{"formula": "cuprite copper(I) oxide", "xc": "RPBE", "theoretical Eg^dir [eV]": 0.385, "measured": "band gap = 2.0 eV (bulk)"}
{"formula": "Cu5NiSn2", "sg": "Pmm2", "case": "+2.4% uniaxial strain along [001]", "xc": "DFT (r2SCAN)", "longest Cu–neighbour distance in the first coordination sphere [angstrom]": 3.067, "mean ε_trans [%]": -0.759}
{"formula": "Rb₂VCrF₈ (rubidium vanadium chromium fluoride)", "sg": "P2/c", "xc": "PBE+U", "largest local spin magnetic moment μ_spin [μB]": 2.910}
{"formula": "manganese dioxide", "sg": "I4/m", "case": "no spin", "xc": "DFT (r2SCAN)", "mean atomic volume [Å³ per atom]": 10.7, "measured": "MnO2 (I4/m): volume = 11.43 Å³/atom (diffraction)"}
{"formula": "CuZnAs (copper zinc arsenide)", "sg": "F4̄3m", "case": "-1% biaxial strain in the (001) plane", "xc": "DFT (PBE)", "density of states within about 0.2 eV of the Fermi energy [states/eV per atom]": 0.114, "E_strain [meV/atom]": 0.878, "mean in-plane normal stress in the tension-positive convention [GPa]": -0.594}
{"formula": "BST50", "sg": "P4/mmm", "xc": "PET-OMat-S (machine-learned potential)", "remark": "doubtful: the cells may differ in a second way, such as a distortion that only some of them made, so their differences needn't come from the stated change", "relative energy E_rel (reference: Amm2 ordering) [meV/atom]": 9.505}
{"formula": "A15 trivanadium silicide", "sg": "Pm3̄n", "case": "+1% biaxial strain in the (001) plane", "xc": "PET-OMat-S (machine-learned potential)", "mean atomic volume [Å³ per atom]": 13.1, "measured": "unstrained V3Si (Pm-3n): volume = 13.15 Å³/atom (diffraction)"}
{"formula": "RuNiAl2", "sg": "P4/mmm", "xc": "revPBE", "remark": "doubtful: it includes the strain energy of another functional's geometry", "formation energy per atom [eV per atom]": -0.66}
{"formula": "BaCo₂AsPO₈", "sg": "R3", "case": "-3% biaxial strain in the (0001) plane, other dimensions held", "xc": "DFT-LDA", "magnetization M [μB per atom]": 0.46}
{"formula": "copper metasilicate", "sg": "Pmn2₁", "xc": "hybrid DFT (HSE06)", "theoretical VBM–CBM gap [eV]": 0.00, "measured": "CuSiO3 (dehydrated dioptase, R-3): band gap = 3.52 eV (powder, 300 K, UV-VIS reflectance)"}
{"formula": "WSnSe₄ (tungsten tin selenide)", "sg": "P3m1", "xc": "rev-vdW-DF2", "mean atomic volume [Å³ per atom]": 23.6}
{"formula": "silicon diselenide", "sg": "P3₁21", "case": "+1% biaxial strain in the (0001) plane, other dimensions held", "xc": "DFT (PBEsol)", "theoretical VBM–CBM gap [eV]": 1.46, "measured": "unstrained SiSe2 (phase not stated): band gap = 2.4 eV"}